DFT results

Task: estimate the DFT (LDA) result for HfO2(010) (space group P21212) (7.7-Å-thick slab).
Answer: CBM depth below vacuum 2.1 eV
Measurements on HfO2 (phase not stated) find an electron affinity of 2.5 eV.

Q: What does DFT-PBEsol give for CCr3N3Ta (space group P3m1)?
A: The formation enthalpy is -0.6 eV atom⁻¹.

Task: estimate the DFT (LDA) result for a (110) film of AgCuAl2 (about 8 Å thick, with Ni for the outermost Ag) (remark: doubtful).
Answer: density of states within about 0.2 eV of the Fermi energy 0.374 states/eV per atom

Task: estimate the DFT-r2SCAN result for ilmenite-type LiTaO3 (space group R-3) (remark: doubtful: it includes the strain energy of another functional's geometry).
Answer: formation enthalpy -2.9 eV atom⁻¹
In experiments on LiTaO3 (rhombohedral, R3c), the formation enthalpy is -1416 kJ/mol (powder, 298 K, oxide melt solution calorimetry with thermochemical cycle).

Task: estimate the PBE0@PBE result for a 2D sheet of S3Se3Zr2 (space group Pm) (1L) (remark: doubtful).
Answer: ionization potential 6.0 eV

Task: estimate the DFT (LDA) result for cadmium substituting for indium (Cd_In) in Al3As6GaIn2 (space group C2/m) (1/6 substitution).
Answer: lattice constant a 14.18 Å, b 3.752 Å, c 9.088 Å, ⟨d⟩ from the doped site to its 8 NNs 2.872 Å and relative change in volume per atom -0.348 %

Q: What does DFT-PBE give for SnTi2Zn(110) (space group Pmmm) (7.1-Å-thick slab)?
A: The density of states within about 0.2 eV of the Fermi energy is 1.286 states/eV per atom.

Q: What does DFT-PBEsol give for the (100) surface of LaIrSi3 (space group I4mm) (4.3 Å film)?
A: The work function is 4.2 eV.

Task: estimate the DFT-PBEsol result for chalcopyrite InLiSe2.
Answer: atomic volume 26 Å³ per atom

Task: estimate the DFT-PBE result for tetragonal InTe(101) (space group I4/mcm) (5.5-Å-thick slab).
Answer: CBM depth below vacuum 4.3 eV

Q: What does r2SCAN+D3(BJ) give for K8PSb5 (space group Cm) (remark: doubtful: it includes the strain energy of another functional's geometry)?
A: The formation enthalpy is -0.5 eV atom⁻¹.

Task: estimate the MACE-MPA-0 (machine-learned potential) result for In3GaSb3P (space group Pm).
Answer: atomic volume 32 Å³ per atom